Crystal, Space group, Case, experimental value, Theory, Remark, Result
tetragonal LiMnBi, P4/nmm, -, -, PET-OMat-S (machine-learned potential), -, average volume per atom 24.7 Å³/atom
tetragonal Ba2HFBr2, P-4m2, -, -, r2SCANh, -, average volume per atom 25.4 Å³/atom
orthorhombic ordered Bi2Se0.5Te2.5, Imm2, -, -, SevenNet-l3i5 (machine-learned potential), -, E_f -0.11 eV atom⁻¹
wurtzite gallium(III) phosphide, -, +2.25% shear strain between [1-100] and [11-20], "unstrained GaP (zincblende, F-43m): electron mass 0.35 m_e (X minimum)", PBEsol+D3, doubtful, electron effective mass 0.32 m₀
monoclinic C4H5F2NO2, P21/c, at 1.5 GPa, "C4H5F2NO2 (P21/c) at ambient pressure: volume 9.49 Å³/atom (293 K, diffraction)", MACE-MPA-0+D3(BJ) (machine-learned potential), doubtful: it relaxed to a cell whose proportions differ from the given one's by over 8%, average volume per atom 9.1 Å³/atom
hexagonal niobium disulphide, P63/mmc, "-3% uniaxial strain along [11-20], other dimensions held", -, OFR2, -, density of electronic states g(E) within roughly 0.4 eV on either side of the Fermi level 0.569 states/eV per atom
orthorhombic lead sulphide, Cmcm, at 2 GPa, -, RS-DDH, -, median of the optical transition energies 3.622 eV
LiTiIrSi, F-43m, -, -, TPSS, -, electron effective mass 0.71 m₀
monoclinic MgHg2STe2, Cm, -, -, RS-DDH, -, calculated bandgap 0.78 eV
orthorhombic In2AlSbAs2, Imm2, -, -, PBEsol, -, θ_D from elastic constants 248.7 K
MnFePd2Ni4, Pmm2, -, -, PBEsol, -, E_f -0.07 eV atom⁻¹
CoPd2Sb8, P-1, -, -, r2SCAN, -, average volume per atom 23.6 Å³/atom
orthorhombic TiMo3, Immm, -, -, PBEsol, -, average volume per atom 15.2 Å³/atom
hexagonal Ru9Ni, P-6m2, -3.6% biaxial strain in the (0001) plane, -, PBEsol, "doubtful: the k-mesh, or the interpolation on it, may be too coarse", density of electronic states g(E) within roughly 0.2 eV on either side of the Fermi level 0.860 states/eV per atom
tetragonal CrPd2Ag, P4/mmm, at 16 GPa, -, WC, -, density of electronic states g(E) within roughly 0.2 eV on either side of the Fermi level 0.740 states/eV per atom; mean carrier speed at the Fermi energy 3.120 10⁵ m/s; spin polarization near the Fermi level 80.42 %; maximum atom-resolved spin moment 3.030 μ_B
hexagonal GaAl2C, P63/mmc, -, -, vdW-DF-C09, -, average volume per atom 13.6 Å³/atom
Sr2Zn7Al, P-4m2, -, -, LDA, -, average volume per atom 18.7 Å³/atom
orthorhombic AlBN2, Pmm2, -, -, r2SCAN+rVV10, -, distance from aluminum to the furthest atom in its first coordination sphere 1.808 Å
orthorhombic Ag2BiScSe4, Amm2, -, -, r2SCAN, -, calculated bandgap 0.97 eV
orthorhombic Hf2ZrVN4, Pmmm, on the lattice of Hf2ZrTiN4, -, PBEsol+DMFT, -, largest lasting magnetic moment of any d shell in the paramagnetic regime 2.185 μ_B; maximum instantaneous local moment of a d shell 2.554 μ_B
monoclinic YbPt5, Cm, +1% biaxial strain in the (001) plane, -, PBEsol, doubtful, energy relative to the unstrained structure 3.527 meV atom⁻¹
orthorhombic Ti3SiC, Cmcm, -, -, SevenNet-l3i5 (machine-learned potential), -, incompressibility 162 GPa
monoclinic Mg2Al2CdS6, C2/m, -, -, BEEF-vdW, -, average volume per atom 19.0 Å³/atom
hexagonal Lu6PtIn2, P-62m, -, -, r2SCAN-L, doubtful: it includes the strain energy of another functional's geometry, E_f -0.54 eV atom⁻¹